| Crystal | Symmetry | Case | Theory | Calculated minimum direct band gap [eV] | observed |
|---|---|---|---|---|---|
| ordered Mg$_{0.5}$Zn$_{0.5}$O(100) slab | P4/nmm | 4.5 Å film | r2SCAN+rVV10 | 0.413 | Mg0.5Zn0.5O (alloy, P63mc): band gap = 4.5 eV (film) |
| PbCd2SeTe2 | Cm | (010) surface, 6.8 Å film | HSE06 hybrid DFT | 2.061 | - |
| A-lanthanum oxide(10$\bar{1}$1) slab | - | 5.9 Å film | HSE06 hybrid DFT | 2.852 | La2O3 (C-form, Ia-3): optical gap = 5.6 eV (film, onset of strong absorption, UV absorption edge) |
| Cd$_{2}$MgS$_{2}$Se(100) slab | Imm2 | 10.4 Å film | DFT-LDA | 1.723 | - |